AK13 predicts that tantalum diarsenide (C2/m, no. 12) (+2.25% shear strain between [010] and [001]) has a reflectance at 589 nm of 47.67 %, a refractive index at 589 nm of 4.700, an extinction coefficient at 589 nm of 1.854, a refractive index at 193 nm of 1.710 and an extinction coefficient at 193 nm of 2.764.
LAK predicts that Cu1 Li2 S4 Sb1 (Pc, no. 7) (-2% biaxial strain in the (001) plane) has a theoretical smallest direct gap of 1.414 eV.
HSE06 predicts that I6 K2 Mg1 Pb1 (Fm-3m, no. 225) (remark: doubtful) has a hole mass (harmonic mean over directions) of 0.905 m_e.
PBEsol gives Sn2 V1 (Fddd, no. 70) a volume of 20 Å³ per atom. When it is measured, the volume is 20.24 Å³/atom (diffraction).
r2SCAN predicts that Co1 In1 Ni1 Sb1 (Pmma, no. 51) (+3% biaxial strain in the (100) plane) has a density of states within about 0.2 eV of the Fermi level of 0.548 states/eV per atom, a spin polarisation near the Fermi level of -21.80 % and a largest spin moment on one atom of 1.292 μB.
BEEF-vdW predicts that CaFeSi2 (Cmcm) has a density of states within about 0.2 eV of the Fermi level of 0.722 states/eV per atom and a largest spin moment on one atom of 0.924 μB.
HSE06 predicts that cubic perovskite BaFeO<sub>3</sub> (+2.4% uniaxial strain along [001]) has a density of states within about 0.2 eV of the Fermi level of 0.075 states/eV per atom, a spin polarisation near the Fermi level of 99.95 % and a largest spin moment on one atom of 3.758 μB.
PBEsol gives BaMgPb (P4/nmm) a density of states within about 0.2 eV of the Fermi level of 0.236 states/eV per atom, a shear modulus (Hill average) of 19.77 GPa, a Young's modulus (Hill average) of 48.92 GPa, an elastic constant C11 of 62.68 GPa, an elastic constant C12 of 13.13 GPa and an elastic constant C13 of 19.99 GPa.
r2SCAN predicts that Ga1 Pt2 Si1 Zn4 (P-6, no. 174) has a density of 10.15 g/cm³, a mean distance to the nearest neighbour of 2.510 Å, a lattice constant a of 7.268 Å and a lattice constant c of 8.038 Å.
HSE06 predicts that IrNiZn6 (Pmm2) has a volume of 14 Å³ per atom.
HSE06 predicts that Rb2FeF5 (P4/mmm) (-1.5% uniaxial strain along [001]) has a volume of 20 Å³ per atom. When unstrained Rb2FeF5 (Pnma) is measured, the volume is 16.48 Å³/atom (diffraction).
MACE-MPA-0 (machine-learned potential) gives Cd4 O8 Si1 Sn1 (P2/m, no. 10) a bulk modulus of 139 GPa.
HSE06 predicts that lutetium disilicate (Fd-3m, no. 227) has a theoretical band gap of 7.0 eV. When Lu2Si2O7 (C2/m) is measured, the optical gap is 7.15 eV (10 K, exciton peak in synchrotron VUV luminescence excitation).
HSE06 predicts that Mn2 Sr1 Te3 (P-3m1, no. 164) (remark: not the ground state) has a volume of 29 Å³ per atom.
MACE-MPA-0 (machine-learned potential) predicts that ordered Cs<sub>0.5</sub>Na<sub>2.5</sub>As (Immm, no. 71) has a shear modulus (Hill average) of 5.82 GPa, a Young's modulus (Hill average) of 15.52 GPa, a Poisson's ratio (Hill average) of 0.333, a longitudinal speed of sound in a polycrystal of 3.080 km/s, a transverse speed of sound in a polycrystal of 1.540 km/s and an elastic Debye temperature of 159.3 K.
PBEsol predicts that Cu2HgGeSe2Te2 (P1) has an energy relative to the Fmm2 order of -3.242 meV/atom.
MACE-MPA-0 (machine-learned potential) predicts that cubic CsPbCl3 (Pm-3m) (-1% biaxial strain in the (001) plane) has a lowest optical phonon at the zone centre (negative if imaginary) of 19.70 cm⁻¹.
optPBE-vdW predicts that Al3 Mn1 Pb2 Y3 (P-62m, no. 189) has a volume of 23 Å³ per atom.
PBEsol predicts that Al1 Ni4 U1 (F-43m, no. 216) (+3% biaxial strain in the (001) plane, other dimensions held) has a lowest optical phonon at the zone centre (negative if imaginary) of -47.67 cm⁻¹.
r2SCAN predicts that Mo4 Ta3 (I4/mmm, no. 139) has a formation energy of -0.2 eV per atom.
r2SCAN+rVV10 predicts that Mo3WO12 (Cm) (+3% biaxial strain in the (001) plane) has a longest distance from Mo to its first shell of neighbours of 2.263 Å and a strain normal to the (001) plane of -3.727 %.
MACE-MPA-0 (machine-learned potential) gives Be1 Mg3 N2 O1 (P4/mmm, no. 123) a shear modulus (Hill average) of 88.49 GPa, a Young's modulus (Hill average) of 221.6 GPa, an elastic constant C11 of 309.6 GPa, an elastic constant C12 of 36.04 GPa, an elastic constant C13 of 72.10 GPa and an elastic constant C33 of 373.2 GPa.
PBEsol predicts that In1 La2 Ni2 (P4/mbm, no. 127) (+3.6% biaxial strain in the (100) plane) has a volume of 22 Å³ per atom.
PET-OMAD-S (machine-learned potential) predicts that MoRh8 (I4/mmm) (-1% biaxial strain in the (001) plane) has a volume of 13 Å³ per atom.
HSE06+D3 predicts that R-13 (Cmc2<sub>1</sub>, no. 36) has a theoretical band gap of 8.7 eV.
LDA gives potassium trichlorocuprate(I) (I4/mmm, no. 139) (remark: doubtful: it includes the strain energy of another functional's geometry) a formation energy of -1.4 eV per atom.
PET-OMAD-S (machine-learned potential) predicts that As1 Bi1 Cu1 K4 Li1 (Cm, no. 8) has a shear modulus (Hill average) of 9.56 GPa, a Young's modulus (Hill average) of 23.99 GPa, a Poisson's ratio (Hill average) of 0.254, a longitudinal speed of sound in a polycrystal of 2.927 km/s, a transverse speed of sound in a polycrystal of 1.680 km/s and an elastic Debye temperature of 176.3 K.
PBEsol predicts that Pt5Ru (Cmmm) has a volume of 15 Å³ per atom.
BLYP predicts that YbFe2Ge2 (I4/mmm) (spins alternating (110) planes) (remark: 4f moments left out) has a density of states within about 0.4 eV of the Fermi level of 0.904 states/eV per atom and a largest spin moment on one atom of 1.587 μB.
B1WC gives Al1 Ga1 In6 Sb8 (Amm2, no. 38) a theoretical smallest direct gap of 0.537 eV.
r2SCAN gives Co4 Ga2 Ni1 Ru1 (R-3m, no. 166) a magnetic moment of 1.0 μB per atom.
PBEsol gives Ca2 O3 Ta1 (Immm, no. 71) (at 16 GPa) a density of states within about 0.2 eV of the Fermi level of 0.335 states/eV per atom.